compound & symmetry & case & experiment & theory & result \\
\hline
Ag5Sn & C2, #5 & - & - & DFT (PBEsol) & lowest q = 0 optical phonon frequency ν_opt (minus sign if imaginary) 69.73 1/cm \\
ordered CdSe0.5Te0.5 & I-42d, #122 & - & - & DFT (LDA) & average volume per atom 30.5 Å³/atom \\
La2Mn2O3Te2 & I4/mmm, #139 & - & - & Hartree-Fock & highest spin moment of any atom 4.584 μB \\
AgHg2BSe4 & I-4 & +1.6% biaxial strain in the (001) plane, other dimensions held & - & DFT (PBEsol) & ΔE vs. the undeformed cell 4.863 meV atom⁻¹; direction-averaged in-plane stress σip (positive for tension) 1.996 GPa \\
ordered Ba0.5Sr0.5O4 & C2, #5 & - & - & MACE-MPA-0 (machine-learned potential) & average volume per atom 14.0 Å³/atom \\
Ba2YPdO6 & Fm-3m, #225 & - & - & DFT (PBEsol) & lowest q = 0 optical phonon frequency ν_opt (minus sign if imaginary) 63.34 1/cm \\
PtNiTe4 & P2/m & - & - & rVV10 & average volume per atom 25.3 Å³/atom \\
chalcopyrite-type ZnGeP2 & - & +1% biaxial strain in the (110) plane & unstrained ZnGeP2 (I-42d): band gap = 2.05 eV (experimental pseudodirect gap quoted from Landolt-Börnstein) & DFT (PBEsol) & calculated bandgap energy 1.08 eV \\
HfZrRh2P2 & R3m & - & - & DFT (PBEsol) & total (electronic + ionic) dielectric constant 21.3 \\
CuAl2AsSe2 & I-4m2, #119 & - & - & DD-r2SCANH & calculated Eg (direct) 2.044 eV \\
WZn2Ga & P4/mmm, #123 & - & - & PET-OMat-S (machine-learned potential) & VRH shear modulus G 41.08 GPa; Young's modulus E in the Hill approximation 112.2 GPa; second-order elastic constant C11 174.4 GPa; second-order elastic constant C12 129.0 GPa; second-order elastic constant C13 128.5 GPa; second-order elastic constant C33 148.3 GPa \\
cotunnite HfO2 & Pnma & +2.4% biaxial strain in the (001) plane & unstrained HfO2 (monoclinic, P21/c): smallest direct gap = 5.61 eV (powder, 300 K, diffuse reflectance) & GW (G₀W₀@r2SCAN) & calculated Eg (direct) 4.954 eV \\